Calculated properties

formula  space group  case  theory  remark  result  experimental value
bcc Ta  -  substitutional zirconium atom, 1 in 32  DFT-PBE  -  D(E) averaged from about 0.4 eV below to about 0.4 eV above EF 1.270 states/eV per atom  -
pyrite PdSe2(001) slab  -  6.2 Å film  WC  -  electron work function 5.07 eV  PdSe2 (puckered pentagonal layered, Pbca): work function = 4.88 eV (film, 20 layers, Kelvin probe force microscopy)
InAu(110) slab  P4/mmm, #123  5.3 Å film  DFT-PBE  -  electron work function 4.30 eV  -
AlBAs2(11-20) slab  R3m, #160  9.3 Å film  PBEsol+D3(BJ)  -  conduction band minimum below the vacuum level 4.43 eV  -
Al11La3  C2/m, #12  zinc substitutional on aluminum (12-fold site), 1 in 22  DFT-r2SCAN  -  a 13.81 Å; b 10.12 Å; cell parameter along the c axis 4.424 Å; average distance from the dopant site to its 12 nearest neighbors 3.085 Å; atomic volume change ΔΩ/Ω0 -0.138 %  -
D019 WIr3  P63/mmc  -  DFT (LDA)  doubtful: it includes the strain energy of another functional's geometry  formation energy from the elements -0.35 eV/atom  -
SiS2  P42/nmc, #137  2D slab, 4 layers  HSE06@PBE  -  conduction band minimum below the vacuum level 3.62 eV  -
La9Pd2Pt4  P1  -  DFT-PBE  -  D(E) averaged from about 0.4 eV below to about 0.4 eV above EF 0.967 states/eV per atom  -
PtNiSi2  P4mm  Ag substituting for Pt, 1 in 8  DFT-PBEsol  -  D(E) averaged from about 0.4 eV below to about 0.4 eV above EF 0.322 states/eV per atom  -
TaMo4  I4/m  (110) surface, 9.9 Å film  DFT (LDA)  -  avg. NN distance rNN 2.601 Å; slab thickness between the outermost nuclei 8.576 Å; shortest nearest-neighbor distance 2.482 Å  -
Ga5P4As  Cm  (010) surface, 3.9 Å film  HSE06@PBE  -  conduction band minimum below the vacuum level 3.42 eV  -
Ir  -  -  DFT-PBEsol  -  a 3.829 Å; density ρ 22.73 g cm⁻³; avg. NN distance rNN 2.708 Å; shortest nearest-neighbor distance 2.708 Å  a = 3.839 Å (fcc, synthetic), density = 22.4 g/cm³ (298 K, rounded value)
VRuN  I-4m2  (100) surface, 10.1 Å film  DFT-PBE  -  D(E) averaged from about 0.2 eV below to about 0.2 eV above EF 0.708 states/eV per atom  -
Sb2SeTe2  P1, #1  neutral vacancy on the tellurium sublattice (site 1 of 4), 30-atom cell  PBE0@PBE  -  calculated largest eigenvalue gap in the neighborhood of the Fermi level 1.234 eV; calculated E_gap (HOMO-LUMO) 1.234 eV  undoped Sb2SeTe2 (R-3m): band gap = 0.34 eV (296 K, optical transmission)
ordered In1.5Ga0.5O3  R3, #146  neutral vacancy on the indium sublattice (site 1 of 3), 40-atom cell  AM05  -  total spin moment per cell 2.999 μB; largest atomic spin magnetic moment 0.381 μB  -
θ-CuAl2  I4/mcm, #140  neutral vacancy on the copper sublattice, 24-atom cell, Cu-rich  PBE+D3(BJ)  doubtful: it includes the strain energy of another functional's geometry  ΔEf 1.16 eV  -
ordered Sc0.5In0.5N(10-10) slab  R-3m, #166  4.7 Å film  DFT-PBEsol  -  electron work function 3.72 eV  -
ordered W0.5Mo0.5O3  Pmc21, #26  2D slab, 1 layer  HSE06@PBE  -  calculated energy gap 2.79 eV  -
In3As2Sb(11-20) slab  P3m1, #156  8.8 Å film  DFT (LDA)  -  VBM depth below vacuum 4.89 eV  -
alpha-Sr2VO4  I4/mmm  (001) surface, 6.3 Å film  DFT-HSE06  -  largest atomic spin magnetic moment 0.799 μB  -
PbSi2N4  Pm, #6  -  DFT-PBEsol  -  density ρ 6.230 g cm⁻³; avg. NN distance rNN 1.830 Å; a 7.611 Å; b 3.091 Å; cell parameter along the c axis 8.059 Å; ∠(a, c) of the conventional cell 116.1 °  -
Pd2GeSi  Pmn21  (100) surface, 5.2 Å film  PET-OMAD-S (machine-learned potential)  -  specific surface energy 1.36 J m⁻²  -
Ta2NbC3  P-3m1  (10-10) surface, 11.0 Å film  optB88-vdW  -  D(E) averaged from about 0.2 eV below to about 0.2 eV above EF 0.421 states/eV per atom  -
β-AlGaO3(100) slab  -  17.7 Å film  HSE06@PBE  -  conduction band minimum below the vacuum level 3.39 eV  -
AlGaSbAs  Pm, #6  -  DFT-PBEsol  -  density ρ 4.722 g cm⁻³; avg. NN distance rNN 2.526 Å; mean bond length at the Sb site for 4-fold coordination 2.623 Å; mean bond length at the As site for 4-fold coordination 2.498 Å  -
ordered Ga0.5Al0.5Te  P3m1, #156  -  HSE06@PBE  -  calculated min. direct gap 1.719 eV  -
PtTiSe4  P-3m1, #164  -  DFT (LDA)  -  D(E) averaged from about 0.4 eV below to about 0.4 eV above EF 0.315 states/eV per atom  -
MoO3-II  P21/m  -  DFT-HSE06  -  calculated largest eigenvalue gap in the neighborhood of the Fermi level 3.281 eV; calculated E_gap (HOMO-LUMO) 3.281 eV  MoO3 (Pnma): band gap = 2.9 eV (direct)
Al2Ga2InP5  Imm2, #44  -  SevenNet-0+D3(BJ) (machine-learned potential)  -  cell volume per atom 21.1 Å3/atom  -
NiTiGe2(100) slab  Pmn21, #31  3.9 Å film  PET-OMat-S (machine-learned potential)  -  specific surface energy 1.04 J m⁻²  -
Pb2SSe  R-3m  -  DFT-PBE  -  calculated largest eigenvalue gap in the neighborhood of the Fermi level 0.439 eV; calculated E_gap (HOMO-LUMO) 0.439 eV  PbS0.5Se0.5 (alloy, Fm-3m): band gap = 0.33 eV (300 K)
Zn2CdS3  I-4m2, #119  indium substitutional on cadmium, 1 in 5  DFT-PBE  -  ΔE_sub 1.15 eV  -